DFT results

Q: What does B3LYP give for thallium monosulfide (I4/mcm, No. 140) (on the lattice of TlSe)?
A: The calculated band gap E<sub>g</sub> is 2.1 eV.
Experimentally, unstrained TlS (I4/mcm) has a band gap of 0.94 eV (thermal gap from electrical transport).

Q: What does LDA give for CsTcCl<sub>6</sub> (R-3m, No. 166)?
A: The calculated band gap E<sub>g</sub> is 0.0 eV.

Task: estimate the GFN1-xTB (tight binding) result for 8H-carborundum (P6<sub>3</sub>mc, No. 186) (-1.6% biaxial strain in the (11-20) plane).
Answer: calculated band gap E<sub>g</sub> 2.0 eV
When unstrained SiC (8H, P63mc) is measured, the band gap is 2.86 eV (indirect, exciton gap).

Task: estimate the r2SCAN result for LiNaAl2Se4 (Pmm2).
Answer: calculated band gap E<sub>g</sub> 2.4 eV

Q: What does PBEsol+SOC give for BaLaP<sub>2</sub>O<sub>8</sub> (P-3m1, No. 164) (on the lattice of BaScP2O8)?
A: The calculated band gap E<sub>g</sub> is 0.0 eV.

Task: estimate the PBEsol+D3(BJ) result for C5H12O4 (I-4) (at 8 GPa).
Answer: calculated band gap E<sub>g</sub> 5.2 eV

Task: estimate the SCAN result for Mn<sub>4</sub>PdAl<sub>5</sub> (P4/mmm, No. 123).
Answer: calculated band gap E<sub>g</sub> 0.0 eV

Task: estimate the r2SCAN result for RbLiPbF<sub>6</sub> (P312, No. 149) (on the lattice of RbLiGeF6).
Answer: calculated band gap E<sub>g</sub> 4.4 eV

Task: estimate the HSE06 result for γ′-trinickel aluminide (+1% biaxial strain in the (001) plane).
Answer: calculated band gap E<sub>g</sub> 0.0 eV
When unstrained Ni3Al (Cu3Au type, Pm-3m) is measured, the band gap is 0 eV (a metal, no gap).

Q: What does M11 give for C<sub>8</sub>H<sub>10</sub>N<sub>2</sub>O<sub>6</sub> (P1, No. 1) (-2.4% uniaxial strain along [100])?
A: The calculated band gap E<sub>g</sub> is 9.8 eV.

Task: estimate the HSE06 result for Hf<sub>3</sub>PAs (Cmcm, No. 63).
Answer: calculated band gap E<sub>g</sub> 0.0 eV

Q: What does PBEsol give for Sc5Co (C2/m) (-0.5% biaxial strain in the (001) plane)?
A: The calculated band gap E<sub>g</sub> is 0.0 eV.